First-principles data

Within SevenNet-0 (machine-learned potential), Tl2SeBr6 in Fm-3m is found to have a volume of 32.9 Å³ per atom.

La5YO9 in P3m1 (ε_biax = +2.4% in the (0001) plane) was studied in PBE, where its volume equals 16.4 Å³ per atom.

Within PBE, WTiO4 in Cmmm (+1.6% [010] uniaxial strain) is found to have a volume of 11.1 Å³ per atom.

CoNi2GeAl2 in P4mm (+1.2% [110] uniaxial strain) was studied in PBE, where its volume equals 12.3 Å³ per atom.

Within MEAM (force field), MnFe2Co in Pmmm (-2.25% [100] uniaxial strain) is found to have a volume of 11.6 Å³ per atom.

Within PBEsol, wurtzite GaP in P63mc is found to have a volume of 20.1 Å³ per atom. Experiment gives GaP (F-43m) a volume of 20.24 Å³/atom (diffraction).

VSnSe4 in P-3m1 (ε_biax = +1.5% in the (0001) plane) was studied in PBE+D3(BJ), where its volume equals 22.7 Å³ per atom.

Within PET-OMat-S+D3(BJ) (machine-learned potential), LuScCl6 in R3 is found to have a volume of 27.0 Å³ per atom.

α-MoB2 in P6/mmm (-2% biaxial strain in the (0001) plane) was studied in PET-OMAD-S (machine-learned potential), where its volume equals 8.5 Å³ per atom. As measured, unstrained MoB2 (P6/mmm) has a volume of 8.14 Å³/atom (diffraction).

Within LAK, Sc2InAlN4 in Cmmm (-1% uniaxial strain along [100]) is found to have a volume of 11.1 Å³ per atom.

Within PET-OMAD-S (machine-learned potential), TiMo3C4 in C2/m (ε_biax = +1% in the (001) plane) is found to have a volume of 10.2 Å³ per atom.

Mo2GeSi3 in Amm2 (+1.6% [100] uniaxial strain) was studied in r²SCAN, where its volume equals 14.0 Å³ per atom.

Fe5Ni in R-3m was studied in MACE-MPA-0 (machine-learned potential), where its volume equals 13.7 Å³ per atom.

Y6InGaN8 in C2/m was studied in PET-MAD-S 1.6 (machine-learned potential), where its volume equals 13.7 Å³ per atom.

VNbCB in R3m was studied in r²SCAN, where its volume equals 10.6 Å³ per atom.

Within PBEsol+D3, InGaSb2 in F-43m is found to have a volume of 31.5 Å³ per atom.

Within AM05, PbGe2SiO8 in P3m1 is found to have a volume of 23.0 Å³ per atom.

Within PBEsol, LaMn4Al8 in I4/mmm (ε_biax = -1.5% in the (001) plane) is found to have a volume of 15.1 Å³ per atom.

rutile titanium dioxide in P42/mnm (+1.2% [001] uniaxial strain) was studied in GFN1-xTB (tight binding), where its volume equals 9.3 Å³ per atom. When unstrained TiO2 (P42/mnm) is measured, the volume is 10.38 Å³/atom (diffraction).

HfTa2NbC4 in Cm (ε_biax = -2.25% in the (001) plane) was studied in LDA, where its volume equals 10.7 Å³ per atom.

half-Heusler TiCoSb in F-43m (+1.2% uniaxial strain along [110]) was studied in optB88-vdW, where its volume equals 17.1 Å³ per atom.

Within r2SCAN+D3(BJ), NbPtS2Se2 in P3m1 is found to have a volume of 20.6 Å³ per atom.

Within PBEsol, AlHg in P-6m2 is found to have a volume of 20.1 Å³ per atom.

Within r2SCAN+rVV10, W4SSe7 in Cm (+1.5% [100] uniaxial strain) is found to have a volume of 20.7 Å³ per atom.